DFT results

| compound | symmetry | system | method | remark | result | experiment |
|---|---|---|---|---|---|---|
| hexagonal platinum disulphide (PtS2) | P63mc, hexagonal | - | HSE06 | - | theoretical band gap 1.38 eV | PtS2 (P-3m1): band gap 0.95 eV (layer-type structure) |
| orthorhombic NaLi2P | Pmmn, orthorhombic | - | r2SCAN | - | volume 18.0 Å³ per atom | - |
| Tl3PS4 | P-1 | - | r2SCAN | - | mass that the first step takes up as O2 6.2 % | - |
| double perovskite Sr2FeIrO6 | C2/m, monoclinic | - | HSE06 | - | net moment 0.00 μB per atom | - |
| hexagonal Sr2La3Sb3As | P63/mcm, hexagonal | - | r2SCAN | - | net moment 0.09 μB per atom | - |
| rhombohedral K3Cu3Sb2 | R-3m, rhombohedral | - | r2SCAN+rVV10 | - | energy of formation -0.27 eV per atom | - |
| monoclinic Co2F7 | C2/c, monoclinic | - | r2SCAN+U | - | net moment 0.00 μB per atom | - |
| cubic germanium(II) iodide (GeI2) | Fd-3m, cubic | - | HSE06 | - | theoretical least direct gap 3.01 eV | GeI2 (P-3m1): band gap 2.59 eV (optical measurement) |
| calcite-type vanadium(III) borate | - | transition: Curie | r2SCAN+U fit to orders, mean field | - | mean-field Curie temperature by the fit to orders 79 K | - |
| tetragonal YCoC | P42/mmc, tetragonal | - | PBE | - | density 5.82 g/cm³; energy above competing phases -34 meV/atom; cohesive energy 6.03 eV/atom; states at Fermi level 0.56 per eV per atom | - |
| cubic Li3Ni2Si3 | Pn-3m, cubic | - | PBE | - | energy of formation -0.36 eV per atom | - |
| orthorhombic triiron tetraoxide (Fe3O4) | Imma, orthorhombic | - | r2SCANh | - | net moment 0.07 μB per atom | Fe3O4 (magnetite): saturation moment per atom 0.586 μB (saturation moment per formula unit, 0 K) |
| tetragonal NaMgN | P4/nmm, tetragonal | - | HSE06 | - | theoretical band gap 1.92 eV | - |
| monoclinic Ba3Fe3O7 | C2/c, monoclinic | - | r2SCAN | - | largest atomic moment 3.52 μB; magnetisation 0.00 T; lead of parallel spins over the best other order -83 meV per magnetic atom | - |
| orthorhombic CsSnI2Br | Pnma, orthorhombic | - | r2SCAN+rVV10 | - | density 4.51 g/cm³; energy above competing phases 12 meV/atom; cohesive energy 2.88 eV/atom | - |
| tetragonal LiPdAuZn | I4/mmm, tetragonal | - | r2SCAN+rVV10 | - | net moment 0.00 μB per atom | - |
| hexagonal Mg3PtSiS7 | P63, hexagonal | - | r2SCANh | - | theoretical band gap 2.18 eV | - |
| TlAg3Te2 | Pm | - | PBE | - | net moment 0.00 μB per atom | - |
| orthorhombic KSm2NiO5 | Pnma, orthorhombic | - | r2SCAN+U | 4f moments left out; the magnetic order is undecided | largest atomic moment 0.95 μB; magnetisation 0.09 T; lead of parallel spins over the best other order 0.0 meV per magnetic atom | - |
| triclinic Zn7Ga11Sn7P25 | P1, triclinic | - | r2SCAN | - | density 4.37 g/cm³; energy above competing phases 7 meV/atom; cohesive energy 3.36 eV/atom | - |
| monoclinic Rb2Hg2PdCl8 | C2/m, monoclinic | - | PBE | - | density 3.89 g/cm³; energy above competing phases -7 meV/atom; cohesive energy 2.40 eV/atom | - |
| CsTl4F5 | P-1 | - | r2SCAN | - | volume 24.9 Å³ per atom | - |
| triclinic SiBPO6 | P1, triclinic | - | r2SCAN | - | net moment 0.00 μB per atom | - |
| monoclinic RbLiFe2O4 | P21, monoclinic | - | r2SCAN | - | volume 15.2 Å³ per atom | - |
| Lu3(PO4)F6 | C222 | - | r2SCAN+rVV10 | - | density 6.85 g/cm³; energy above competing phases 137 meV/atom; cohesive energy 6.26 eV/atom | - |
| tetragonal CeOs4B4 | P42/nmc, tetragonal | - | r2SCAN | - | shear modulus 126 GPa; Young's modulus 330 GPa | - |
| monoclinic PaN2 | C2/m, monoclinic | - | r2SCAN | - | density 10.85 g/cm³; cohesive energy 7.00 eV/atom | - |
| monoclinic Fe(OH)Cl | C2/m, monoclinic | - | r2SCAN+rVV10 | - | largest atomic moment 3.37 μB; magnetisation 0.00 T; lead of parallel spins over the best other order -6 meV per magnetic atom | - |
| cubic TmPt4Hg | F-43m, cubic | - | the free ion's multiplets | - | free f ion's effective moment at 300 K 7.6 μB | - |
| LaNi4Sn2 | I4/mcm | - | r2SCAN+rVV10 | - | density 8.77 g/cm³; energy above competing phases 2 meV/atom; cohesive energy 4.83 eV/atom; states at Fermi level 0.55 per eV per atom | - |
| triclinic NaLu2OF5 | P1, triclinic | - | r2SCAN | - | density 7.74 g/cm³; energy above competing phases 48 meV/atom; cohesive energy 5.86 eV/atom | - |
| tetragonal ZnFe4S5 | P4/n, tetragonal | - | r2SCAN | - | largest atomic moment 3.17 μB; magnetisation 0.00 T; lead of parallel spins over the best other order -178.4 meV per magnetic atom | - |